Simulation summary

Within PBEsol, ZrRuSi (P-62m) (-1% biaxial strain in the (0001) plane) is found to have an electronic DOS in a window of about ±0.2 eV centered on the Fermi energy of 0.453 states/eV per atom. Within PBE+D3, InTe-II (under an applied pressure of 4 GPa) is found to have an electronic DOS in a window of about ±0.2 eV centered on the Fermi energy of 0.435 states/eV per atom. Within PBE, intermetallic Re2Cr (P-3m1, No. 164) is found to have an electronic DOS in a window of about ±0.2 eV centered on the Fermi energy of 1.063 states/eV per atom and an average Fermi velocity of 4.238 10⁵ m/s. Within r2SCAN+D3(BJ), WMoS2Se2 (Pm) (+3% biaxial strain in the (001) plane) (remark: doubtful) is found to have an electron band mass of 0.53 m_e. cubic SrTiO3 (-2.4% axial strain in the [110] direction) was studied in HSE06, where its computed minimum direct energy gap equals 3.561 eV. Measurements on unstrained SrTiO3 (cubic perovskite, Pm-3m) find a smallest direct gap of 3.77 eV (single crystal, 300 K, spectroscopic ellipsometry). Within PBEsol, the lead titanium hafnium oxide Pb2TiHfO6 (Amm2, No. 38) is found to have a computed band gap E_g of 2.24 eV. Within revPBE, the zirconium tungsten silicide ZrW3Si4 (Pmm2, No. 25) is found to have an electronic DOS in a window of about ±0.2 eV centered on the Fermi energy of 0.429 states/eV per atom. Zn3S2Se (R3, No. 146) was studied in r2SCAN, where its lattice constant a equals 6.701 Å, its c-axis lattice parameter equals 19.05 Å, its volumetric mass density equals 4.561 g/cc and its avg. NN distance r_NN equals 2.351 Å.